Q: What does BEEF-vdW, with its ensemble's spread give for monoclinic Cl3Y (C2/m)?
A: The E_form is -2.5 eV atom⁻¹.
In experiments on it, the formation enthalpy is -232.7 kcal/mol (CrCl3 type, 298 K).

Q: What does r2SCAN meta-GGA give for tetragonal C2Ca (I4/mmm)?
A: The E_form is -0.1 eV atom⁻¹.
In the lab, it shows a formation enthalpy of -59.8 kJ/mol (C11, 298 K).

Q: What does PBE+D3 give for trigonal Bi2CaMg2 (P-3m1)?
A: The E_form is -0.6 eV atom⁻¹.

Q: What does rVV10 give for monoclinic CoP2 (P2_1/c)?
A: The E_form is -0.5 eV atom⁻¹.

Task: estimate the PBE+D3 result for A15 IrNb3.
Answer: E_form -0.4 eV atom⁻¹

Q: What does revTPSS give for rock-salt RbCl (Fm-3m)?
A: The E_form is -2.0 eV atom⁻¹.
In experiments on RbCl (Fm-3m), the formation enthalpy is -430.5 kJ/mol (298 K).

Q: What does r2SCAN meta-GGA give for cubic AlNbNi2 (Fm-3m)?
A: The E_form is -0.5 eV atom⁻¹.

Q: What does vdW-DF3-opt2 give for orthoferrite FeO3Sm?
A: The E_form is -2.6 eV atom⁻¹.
As measured, it has a formation enthalpy of -1367 kJ/mol (compiled experimental thermochemistry).

Task: estimate the vdW-DF3-opt2 result for Sr2SnS3F2 (Pnma).
Answer: E_form -2.3 eV atom⁻¹

Task: estimate the DFT (PBE) result for ZrSi2 (Cmcm).
Answer: E_form -0.7 eV atom⁻¹
Experiment gives it a formation enthalpy of -159 kJ/mol (C49, 298 K).

Task: estimate the B3LYP result for OsSe2 (Pa-3).
Answer: E_form -0.2 eV atom⁻¹
Experiment gives it a formation enthalpy of -136 kJ/mol, or -0.4698 eV/atom (powder, 298 K, torsion effusion decomposition pressures).

Q: What does HSE06+D3 give for B1 BaTe?
A: The E_form is -2.1 eV atom⁻¹.
Experimentally, BaTe (Fm-3m) has a formation enthalpy of -266 kJ/mol (NaCl type (B1), 298 K).

Task: estimate the r²SCAN+D4 result for orthorhombic GaY (Cmcm).
Answer: E_form -0.8 eV atom⁻¹
When it is measured, the formation enthalpy is -140 kJ/mol (powder, high-temperature direct synthesis calorimetry).

Task: estimate the HSEsol result for NiAs-type PtSn (P6_3/mmc).
Answer: E_form -0.7 eV atom⁻¹
In experiments on it, the formation enthalpy is -117 kJ/mol, or -0.607 eV per atom (give or take 0.022, at 298 K, by direct calorimetry).

Task: estimate the revPBE result for tetragonal CsPb2Br5 (I4/mcm).
Answer: E_form -1.2 eV atom⁻¹

Task: estimate the SCAN result for tetragonal ADA (AsH6NO4).
Answer: E_form -0.9 eV atom⁻¹
Experiment gives AsH6NO4 (I-42d) a formation enthalpy of -251.47 kcal/mol, or -0.90873 eV/atom (298 K).

Task: estimate the MS2 result for Cu3N (Pm-3m).
Answer: E_form 0.4 eV atom⁻¹
As measured, it has a formation enthalpy of 73 kJ/mol, or 0.19 eV/atom (298 K, thermochemical tables).

Q: What does r²SCANh give for monoclinic AlO8Te2V (P2_1/c)?
A: The E_form is -2.0 eV atom⁻¹.

Q: What does revPBE+D3 give for cubic S4TaTl3 (I-43m) (remark: D3 may have made this false)?
A: The E_form is -0.7 eV atom⁻¹.

Task: estimate the r²SCANh result for monoclinic Na6OS8Si3 (P2_1/c).
Answer: E_form -1.4 eV atom⁻¹

Task: estimate the PET-MAD (a learned potential that was trained on r²SCAN), at its own relaxed structure and not DFT's result for η-AuSn4 (Ccce).
Answer: E_form 0.0 eV atom⁻¹
In experiments on AuSn4 (η, PtSn4 type, Aea2), the formation enthalpy is -39.5 kJ/mol, or -0.0819 eV/atom.

Q: What does rev-vdW-DF2 give for ilmenite-type CoO3Ti?
A: The E_form is -2.2 eV atom⁻¹.
Experimentally, CoO3Ti (R-3) has a formation enthalpy of -1208 kJ/mol (298 K, Kubaschewski's thermochemical tables).

Q: What does DFT (PBE) give for CsCl-type RhY?
A: The E_form is -0.8 eV atom⁻¹.
When it is measured, the formation enthalpy is -152 kJ/mol, or -0.789 eV/atom (298 K, high temperature calorimetry).

Task: estimate the DFT (PBE) result for cubic Fe2SnV (Fm-3m).
Answer: E_form 0.0 eV atom⁻¹